Calculated properties

We ran LDA on HgSnS (Cmcm, orthorhombic) (at 1 GPa) and found that its average DOS within approximately ±0.2 eV of the Fermi level is 0.107 states/eV per atom.
When unstrained Mn2AlB2 (Cmmm) is measured, the ordered moment is 0.71 μB (for Mn, 1.6 K, neutron powder diffraction). When Mn2AlB2 MAB phase (Cmmm) (-1% uniaxial strain along [001]) is calculated with PBEsol, the average DOS within approximately ±0.2 eV of the Fermi level is 0.540 states/eV per atom, the spin polarization near the Fermi level is 11.08 %, the largest on-site spin moment is 0.319 μB, the strain energy is 1.345 meV per atom and the uniaxial stress (tension positive) is -4.625 GPa.
When PtZn₂Ge (P6₃/mmc, hexagonal) is calculated with PBEsol, the average DOS within approximately ±0.2 eV of the Fermi level is 0.171 states/eV per atom.
We ran HSE06 on YHg₂Al₂ (I4/mmm, tetragonal) and found that its average DOS within approximately ±0.2 eV of the Fermi level is 0.218 states/eV per atom, its VRH shear modulus G is 45.66 GPa, its polycrystalline Young's modulus (Hill) is 116.1 GPa, its second-order elastic constant C11 is 136.4 GPa, its second-order elastic constant C12 is 59.48 GPa and its second-order elastic constant C13 is 50.34 GPa.
We ran LDA on NbSn₂S₅Se (P3m1, trigonal) and found that its average DOS within approximately ±0.2 eV of the Fermi level is 0.281 states/eV per atom.
When Ti₂FeIrCo₂Al₂ (P4̄m2, tetragonal) is calculated with PBEsol, the average DOS within approximately ±0.2 eV of the Fermi level is 0.496 states/eV per atom, the spin polarization near the Fermi level is 60.26 %, the VRH shear modulus G is 88.19 GPa, the polycrystalline Young's modulus (Hill) is 232.5 GPa, the second-order elastic constant C11 is 354.4 GPa and the second-order elastic constant C12 is 93.09 GPa.
We ran optB88-vdW on tin ditelluride (P6₃mc, hexagonal) (remark: doubtful: it relaxed to a cell whose proportions differ from the given one's by over 8%) and found that its average DOS within approximately ±0.2 eV of the Fermi level is 0.616 states/eV per atom.
We ran r²SCAN on ordered Sn₀.₂₅Ge₀.₇₅S (Pmmm, orthorhombic) (at 1 GPa) and found that its average DOS within approximately ±0.2 eV of the Fermi level is 0.026 states/eV per atom.
We ran WC on Cs₂WBr₄I₂ (I4/mmm, tetragonal) (remark: doubtful: a missing or small moment may come from starting with too little spin, or none) and found that its average DOS within approximately ±0.2 eV of the Fermi level is 1.304 states/eV per atom.
We ran PBEsol on AgSe (I4/m, tetragonal) (+1.2% uniaxial strain along [001]) and found that its average DOS within approximately ±0.2 eV of the Fermi level is 0.324 states/eV per atom, its strain energy is 1.377 meV per atom and its uniaxial stress (tension positive) is 1.436 GPa.
When Rh₇Ag (Fm3̄m, cubic) (+2.4% biaxial strain in the (001) plane, other dimensions held) is calculated with vdW-DF3-opt2, the average DOS within approximately ±0.2 eV of the Fermi level is 1.726 states/eV per atom, the strain energy is 25.83 meV per atom and the mean in-plane stress σ∥ (positive = tensile) is 11.37 GPa.
When ZnInN (P4/nmm, tetragonal) is calculated with HSE06, the average DOS within approximately ±0.2 eV of the Fermi level is 0.259 states/eV per atom.